Calculated properties

| Crystal | Symmetry | Case | Theory | Remark | Result | lab value |
|---|---|---|---|---|---|---|
| Hf₂NaN₃ | P3̄m1 | point defect Ag_Na, 1 out of 4 | HSE12s+SOC | - | calculated width of the largest electronic gap close to E_F 2.791 eV; calculated occupied-unoccupied gap 2.791 eV | - |
| Cd4SSeTe2 | P-4m2 | neutral Se vacancy, 32-atom cell | DFT (r2SCAN) | - | average outward displacement of the defect's nearest neighbors -0.001 angstrom; maximum change in position of a host atom 0.811 angstrom | - |
| LuNi | Pnma | (010) surface, 4.0 Å film | hybrid DFT (HSE06) | - | calculated E_g 0.00 eV | - |
| Zn3GeSb4 | I-42m | - | HSE12 | - | mean density of states in a window of roughly ±0.4 eV centred on E_F 0.396 states/eV per atom | - |
| Cu₃SbSe₄ | P4̄3m | - | DFT (r2SCAN) | - | cell parameter a 5.659 angstrom | - |
| Mg₂SeI₂ | R3̄m | nanosheet, 1-layer-thick film | r2SCAN+rVV10 | - | CBM depth below vacuum 3.23 eV | - |
| Mo4SSeTe6 | Cm | neutral Te vacancy (site 5 of 6), 24-atom cell | r2SCAN+rVV10 | - | average outward displacement of the defect's nearest neighbors -0.090 angstrom; maximum change in position of a host atom 0.134 angstrom | - |
| orthorhombic mercury monoxide | - | point defect Bi_Hg, 1 out of 16 | HSE06+D3(BJ) | - | calculated width of the largest electronic gap close to E_F 1.111 eV; calculated occupied-unoccupied gap 0.000 eV | undoped HgO (Pnma): band gap 2.19 eV (powder, photoconductivity) |
| Ta3Sn | Pm-3n | Be substituting for Sn, 1 in 8 | DFT (r2SCAN) | - | mean density of states in a window of roughly ±0.4 eV centred on E_F 0.967 states/eV per atom | - |
| SbAsS₃ | Pnma | - | HSE06+D3(BJ) | - | calculated width of the largest electronic gap close to E_F 1.911 eV; calculated occupied-unoccupied gap 1.911 eV | SbAsS3 (amorphous): optical gap 1.93 eV (film, 298 K, indirect allowed Tauc fit, as-prepared, optical transmission) |
| Sc3InGa4O12 | C2/m | - | hybrid DFT (HSE06) | - | ΔH_f -2.58 eV/atom | - |
| TiTa₂HfO₈ | Cm | - | DFT (r2SCAN) | - | mean density of states in a window of roughly ±0.4 eV centred on E_F 0.252 states/eV per atom | - |
| WLuO₄Cl | P1̄ | neutral point defect Vac_Cl, supercell of 42 atoms | hybrid DFT (HSE06) | - | calculated width of the largest electronic gap close to E_F 4.369 eV; calculated occupied-unoccupied gap 0.064 eV; net μ_spin per cell 1 μ_B; max. atomic spin moment m_s 0.204 μ_B | - |
| InAl2P2Sb | Imm2 | (100) surface, 12.3 Å film | r2SCAN+D3(BJ)-ATM | - | CBM depth below vacuum 4.20 eV | - |
| Mn3Co4Si | I4/mmm | Ni substituting for Mn (site 1 of 2), 1 in 12 | DFT (r2SCAN) | - | mean density of states in a window of roughly ±0.4 eV centred on E_F 0.591 states/eV per atom; spin polarization around the Fermi energy 49.87 %; net μ_spin per cell 51.01 μ_B; max. atomic spin moment m_s 3.226 μ_B | - |
| Co₂Ti₃ | P4/mmm | point defect Ni_Co (13-fold site), 1 out of 16 | DFT-PBEsol | doubtful | net μ_spin per cell 7.729 μ_B | - |